First-principles data

According to EDIP (force field), 27R-SiC (R3m) (-2.4% biaxial strain in the (0001) plane) has an E_strain of 19.72 meV/atom and an average in-plane stress (σxx + σyy)/2 (tensile > 0) of -13.07 GPa.
At the PBE level, CoAl (P213) shows a magnetization M of 0.00 μB/atom.
At the PBE level, Pd5NiGe3 (Amm2) (+2.4% uniaxial strain along [010]) shows an electronic DOS in a window of about ±0.2 eV centered on the Fermi energy of 0.237 states/eV per atom.
At the PBEsol level, delta-TaN (Fm-3m) (remark: without LO-TO splitting) shows an ω_max(Γ) of 405 cm^-1.
At the HSE06@PBE level, HfNb2GeO8 (Cm) shows a calculated band gap Eg of 2.74 eV.
At the PBE level, Cu2AlGaS4 (No. 82) (-2% biaxial strain in the (001) plane) (remark: doubtful) shows a static dielectric constant of 9.9.
As measured, Ir (fcc, Fm-3m) at ambient pressure has a band gap of 0 eV (a metal, no gap). At the PBEsol level, fcc Ir (Fm-3m) (at 4 GPa) shows a calculated band gap Eg of 0.00 eV.
According to r2SCAN, zinc-blende germanium carbide has a polycrystalline shear modulus in the Voigt-Reuss-Hill approximation of 161.2 GPa, an isotropic Young's modulus in the Voigt–Reuss–Hill (VRH) scheme of 376.0 GPa, an elastic stiffness c11 of 338.4 GPa, an elastic stiffness c12 of 112.4 GPa and an elastic stiffness c44 of 204.6 GPa.
According to PBEsol, Ti3Co2Ni2Si5 (No. 25) (+1% biaxial strain in the (001) plane) has an electronic DOS in a window of about ±0.4 eV centered on the Fermi energy of 0.421 states/eV per atom.
At the PET-MAD-S 1.6 (machine-learned potential) level, MgPd (No. 221) (on the lattice of MgAu) shows a polycrystalline shear modulus in the Voigt-Reuss-Hill approximation of 20.74 GPa, an isotropic Young's modulus in the Voigt–Reuss–Hill (VRH) scheme of 55.27 GPa, an elastic stiffness c11 of 64.96 GPa, an elastic stiffness c12 of 50.02 GPa, an elastic stiffness c44 of 39.86 GPa and a Poisson's ratio from the Hill-averaged bulk and shear moduli of 0.333.
According to PBE, Ta8C5 (R-3m) (+3% uniaxial strain along [0001]) has an a-axis length of 6.200 Å, a c-axis length of 15.71 Å, a calculated density of 14.36 g cm⁻³, an average nearest-neighbor distance of 2.198 Å, a d_min(C–first shell) of 2.193 Å and a distance from C to its farthest first-shell neighbor of 2.220 Å.
At the r2SCAN level, Y2GeSiO7 (No. 8) (+1.5% uniaxial strain along [001]) (remark: doubtful) shows a direction-averaged hole mass mh (harmonic mean) of 3.402 m₀.
According to PBE, NaLiI6O16 (No. 81) (+0.8% biaxial strain in the (100) plane) (remark: doubtful: the cell may not be fully relaxed) has a calculated density of 4.365 g cm⁻³, an average nearest-neighbor distance of 1.892 Å, a d_min(Li–first shell) of 2.285 Å, a distance from Li to its farthest first-shell neighbor of 2.290 Å and a strain perpendicular to the (100) plane of -0.655 %.
At the PBE level, Ag2Hg (No. 187) shows an electronic DOS in a window of about ±0.2 eV centered on the Fermi energy of 0.312 states/eV per atom and a relative energy vs. the P6/mmm polymorph of -24.50 meV/atom.
At the PBE level, TaNbV2O10 (No. 6) (+1% biaxial strain in the (100) plane) shows a direction-averaged hole mass mh (harmonic mean) of 3.878 m₀, an E_strain of 0.525 meV/atom and an average in-plane stress (σxx + σyy)/2 (tensile > 0) of 0.863 GPa.
According to PET-OMat-S (machine-learned potential), In2Al5P2Sb5 (No. 8) has a formation energy from the elements of -0.20 eV atom⁻¹.
At the PET-MAD-S 1.6 (machine-learned potential) level, ε-iron monosilicide (No. 198) (+1% biaxial strain in the (111) plane) shows an E_strain of 3.109 meV/atom and an average in-plane stress (σxx + σyy)/2 (tensile > 0) of 4.503 GPa.
Experiment gives ZrN (Fm-3m) a formation enthalpy of -365.3 kJ/mol (298 K, NIST-JANAF thermochemical tables). At the r2SCAN level, rock-salt zirconium mononitride shows a formation energy from the elements of -1.99 eV atom⁻¹.
According to PBEsol, Au2CuIn3Sn6 (No. 156) (+1.6% biaxial strain in the (0001) plane) has an electronic DOS in a window of about ±0.4 eV centered on the Fermi energy of 0.449 states/eV per atom and an average in-plane stress (σxx + σyy)/2 (tensile > 0) of 1.392 GPa.
At the SevenNet-l3i5 (machine-learned potential) level, LuSiGeNbO8 (I-4m2) shows a lowest optical-branch frequency at the BZ center (negative for an imaginary mode) of 112.0 cm^-1.
At the PBE0@PBE level, YGaN2 (No. 166) shows a calculated smallest valence-to-conduction band gap at the same k-point of 3.717 eV.
According to PBE, HfZr3O8 (P1) (-4.5% biaxial strain in the (001) plane, other dimensions held) has an average nearest-neighbor distance of 2.030 Å, a d_min(Zr–first shell) of 1.996 Å and a distance from Zr to its farthest first-shell neighbor of 2.240 Å.
At the PBEsol level, CdSnPAs (R3m) (remark: doubtful: differences from other cells or methods may come from unequal k-meshes, smearings or other settings) shows a lowest optical-branch frequency at the BZ center (negative for an imaginary mode) of 43.78 cm^-1.
At the PBEsol level, SnSiC2 (No. 156) (-1.5% uniaxial strain along [1-100]) shows a volume of 12.9 Å³/atom.